DFT (r2SCAN) run on Ba3Ag(PF6)8 [F222, No. 22] finished: shear modulus = 2 GPa, Young's modulus E = 5 GPa
DFT (r2SCAN) run on PdSc4Ge3O14 [R-3m, No. 166] finished: B0 = 229 GPa
DFT (r2SCAN) run on ordered In0.75Ga0.25N [Pmn2_1, No. 31], (110) surface plane finished: γ_surf = 1.59 J/m^2
r2SCAN+D4 run on SbTe5 [P-3m1, No. 164] finished: magnetization M = 0.00 μB per atom
DFT (r2SCAN) run on FeBe [P4/mmm, No. 123] finished: ΔEf = -0.10 eV per atom
DFT (r2SCAN) run on LiAlSnSiN4 [I-4, No. 82] finished: shear modulus = 102 GPa, Young's modulus E = 254 GPa
RPBE run on LiNiSn [P6_3/mmc, No. 194], (10-12) surface plane finished: RPBE ΔE_ads(*H) = -0.19 eV
evGW0 from r2SCAN run on Zn2PBr [I-42d] finished: minimum direct band gap (evGW0) = 3.28 eV
DFT (r2SCAN) run on ordered In0.5Ga0.5P [P-42c, No. 112], without spin polarization finished: volume = 22.9 Å³/atom
r2SCAN+rVV10 run on RbPdGa4Ge2 [P4/mmm, No. 123] finished: ΔEf = -0.23 eV per atom
DFT (r2SCAN) run on ScTa40Sb8Se8 [P4/mmm, No. 123] finished: shear modulus = 27 GPa, Young's modulus E = 73 GPa
r2SCAN+U run on BaLa2NiO5 [Immm, No. 71] finished: theoretical density = 6.61 g cm⁻³, signed distance to the hull of all other phases (positive above) = -4 meV atom⁻¹
r2SCAN+rVV10 run on Ag2SiAs2 [I-42d] finished: theoretical density = 6.44 g cm⁻³, signed distance to the hull of all other phases (positive above) = 63 meV atom⁻¹, cohesive energy per atom = 3.46 eV per atom
RPBE run on In2Zr6P3S6 [P6_3/m, No. 176], (0001) surface plane, slab: large finished: RPBE ΔE_ads(*H) = 1.14 eV
DFT (r2SCAN) run on CrW2N3 [Cmcm, No. 63], (021) surface plane (remark: perhaps lowered by a distortion) finished: γ_surf = 1.99 J/m^2
r2SCAN+rVV10 run on Hg2Zn2Se3S [C2], (10-2) surface finished: γ_surf = 0.43 J/m^2
hybrid DFT (HSE06) run on ordered HfPtSn0.5Ge0.5 [I-42d, No. 122] finished: theoretical minimum direct band gap = 1.34 eV, theoretical band gap with SOC = 1.24 eV
r2SCAN+rVV10 run on BiPtO [P4/nmm, No. 129] finished: volume = 17.9 Å³/atom
r2SCAN+rVV10 run on Ag3S [P-31m] finished: ΔEf = 0.00 eV per atom
r2SCAN+rVV10 run on RbLiSc2O4 [P63/mmc] finished: magnetization M = 0.00 μB per atom
DFT (r2SCAN) run on CoAl3O6 [Pc], (110) surface, no spin finished: γ_surf = 1.90 J/m^2
DFT (r2SCAN) run on Li3MgCd2Te3Br3 [Pmn2_1, No. 31], (110) surface plane finished: γ_surf = 0.28 J/m^2
HSE06+D3 run on KInS2 [C2/c, No. 15] finished: theoretical minimum direct band gap = 3.32 eV, theoretical band gap with SOC = 3.30 eV, theoretical density = 3.39 g cm⁻³, signed distance to the hull of all other phases (positive above) = 5 meV atom⁻¹
the study of doping limits (r2SCAN+rVV10, against HSE06's band edges) run on rhombohedral Ba2BiTaO6 finished: p-type Fermi level limit above Ev = 0.53 eV
DFT (r2SCAN) run on Mo4N5 [P63mc] finished: B0 = 362 GPa
r2SCAN+rVV10 run on h-boron nitride [P6_3/mmc, No. 194] finished: volume = 8.8 Å³/atom; vs observed: volume 9.04 Å³/atom (diffraction)
DFT (r2SCAN) run on monoclinic scandium oxide fluoride, (100) surface plane finished: ionization potential = 7.67 eV
DFT (r2SCAN) run on ordered W0.5Mo0.5O3 [P3, No. 143] finished: shear modulus = 43 GPa, Young's modulus E = 100 GPa
DFT (r2SCAN) run on LuNb3O6 [Cm, No. 8] finished: theoretical density = 7.10 g cm⁻³, cohesive energy per atom = 6.82 eV per atom
DFT (r2SCAN) run on hexagonal promethia finished: ΔEf = -3.69 eV per atom
r2SCAN+rVV10 run on Sc3RhS6 [Fdd2, No. 43] finished: magnetization M = 0.00 μB per atom
DFT (r2SCAN) run on lithium fluoride [Pnma, No. 62] finished: magnetization M = 0.00 μB per atom